DFT results

formula, symmetry, case, theory, result, experiment
GaIn3SSe3, -, "2D slab, -0.75% biaxial strain in its plane", DFT-r2SCAN, "energy relative to the unstrained structure 0.976 meV per atom; average in-plane stress σ2D (+ tensile, − compressive) -0.635 N/m", -
TeZn, "P63mc, No. 186", -, HSEsol, calculated bandgap 2.16 eV, "TeZn (cubic, F-43m): band gap 2.26 eV (300 K)"
AlO3Sc, "Cm, No. 8", -, MACE-MPA-0 (machine-learned potential), average volume per atom 11.4 Å^3/atom, "AlO3Sc (Pnma): volume 9.30 Å³/atom (293 K, diffraction)"
GeS, "R3m, No. 160", -, DFT (LDA), energy relative to the rock-salt phase -2.11 meV per atom, -
K2Be2AsSb, P-6m2, -, DFT-PBEsol, elastic stiffness constant C13 8.27 GPa; elastic stiffness constant C33 52.92 GPa; elastic stiffness constant C44 16.80 GPa; Poisson's ratio νH in the Hill approximation 0.205; longitudinal sound velocity vl (polycrystalline) 4.727 km/s; S-wave velocity of the polycrystalline material 2.880 km/s, -
Nb2CS2, -, sheet, DFT-r2SCAN, work function 5.69 eV, -
FeNi, "R-3m, No. 166", +1% biaxial strain in the (0001) plane, DFT-PBEsol, electronic density of states near the Fermi level (within about 0.2 eV) 0.910 states/eV per atom; average electron speed at the Fermi level 3.417 10⁵ m/s; spin polarisation near the Fermi level -52.24 %; maximum spin magnetic moment on a single atom 2.437 μ_B; average in-plane stress (σxx + σyy)/2 (tensile > 0) 4.026 GPa, "unstrained FeNi (alloy, Fm-3m): ordered moment 2.6 μB (for Fe, neutron diffuse scattering)"
chalcopyrite As2CdSn, -, -, DFT-PBEsol, polycrystalline shear modulus in the Voigt-Reuss-Hill approximation 23.80 GPa; Hill-averaged Young's modulus 62.37 GPa; elastic stiffness constant C11 75.33 GPa; elastic stiffness constant C12 44.93 GPa; elastic stiffness constant C13 44.76 GPa; elastic stiffness constant C33 74.18 GPa, Young's modulus 75 GPa
EuGe2-type CaSi2, -, -2.25% biaxial strain in the (11-20) plane, DFT-PBEsol, frequency of the lowest Γ-point optical mode (negative values denote imaginary frequencies) 188.5 cm⁻¹, -
Co3Fe, "P-3m1, No. 164", -, EAM (force field), polycrystalline shear modulus in the Voigt-Reuss-Hill approximation 51.75 GPa; Hill-averaged Young's modulus 140.6 GPa; elastic stiffness constant C11 238.5 GPa; elastic stiffness constant C12 156.5 GPa; elastic stiffness constant C13 97.68 GPa; elastic stiffness constant C33 306.7 GPa, -
GaN4Sc3, "P21/m, No. 11", -, PET-OMat-S (machine-learned potential), E_f -1.46 eV per atom, -
O5Y2Zr, "C2/c, No. 15", -, DFT-PBE, directional harmonic mean hole mass ⟨1/mh*⟩⁻¹ 2.961 m0, -